| Formula | Symmetry | System | Functional | Bulk modulus [GPa] | experiment |
|---|---|---|---|---|---|
| AgLi3F4 | R-3m | - | SevenNet-l3i5+D3(BJ) (machine-learned potential) | 75 | - |
| Ga4Al4N7As | Pm | - | PET-OMat-S (machine-learned potential) | 150 | - |
| HgKCl3 | Pm-3m | - | DFT (PBE) | 29 | - |
| Ti4Pt3CoSi8 | Pm | - | PET-OMat-S (machine-learned potential) | 135 | - |
| SrBaOTe | P4/mmm | - | DFT (PBE) | 38 | - |
| TaN | P6_3mc | - | PET-MAD-S 1.6 (machine-learned potential) | 272 | TaN (phase not stated): bulk modulus 288 GPa |
| CaSr2O3 | P-3m1 | - | rigid-ion Morse (force field) | 88 | - |
| TaTiC2 | P4/mmm | - | r2SCAN meta-GGA | 304 | - |
| TiCrB3 | Cmcm | - | SevenNet-0 (machine-learned potential) | 226 | - |
| InScN2 | P3m1 | - | SevenNet-0 (machine-learned potential) | 135 | - |
| NiAuS2 | R-3m | - | PET-OMat-S (machine-learned potential) | 86 | - |
| Zn2Cd3MgS6 | P3m1 | - | DFT (PBEsol) | 65 | - |
| AgNiCuAl | P4mm | - | MACE-MPA-0 (machine-learned potential) | 114 | - |
| TiGeO4 | Cmmm | - | DFT (PBE) | 200 | - |
| cubic TiPbO3 | Pm-3m | - | DFT (PBEsol) | 191 | TiPbO3 (tetragonal perovskite, P4mm): bulk modulus 88 GPa (single crystal, Brillouin light scattering) |
| wurtzite CdO | P6_3mc | - | PET-OMAD-S (machine-learned potential) | 102 | CdO (Fm-3m): bulk modulus 140 GPa |
| Ag3Ni | Pm-3m | constrained to the PtAg3 lattice | DFT (PBEsol) | 92 | - |
| Ba2TiNbO6 | P4/mmm | - | MACE-MPA-0 (machine-learned potential) | 158 | - |
| Ga2InN3 | P3m1 | - | PET-OMat-S+D3(BJ) (machine-learned potential) | 152 | - |
| NbMnC | I-4m2 | - | PET-OMat-S (machine-learned potential) | 132 | - |
| stannite SnZnAg2S4 | - | - | SevenNet-0 (machine-learned potential) | 51 | - |
| bcc Fe | Im-3m | - | r2SCAN meta-GGA | 179 | bulk modulus 169.8 GPa (293 K, soft) |
| rock salt PbTe | - | - | DFT-LDA | 52 | bulk modulus 45.6 GPa (rock salt, 0 K, ultrasonic wave velocity in single crystal) |
| Ga3InN3As | P3m1 | - | PET-OMat-S (machine-learned potential) | 107 | - |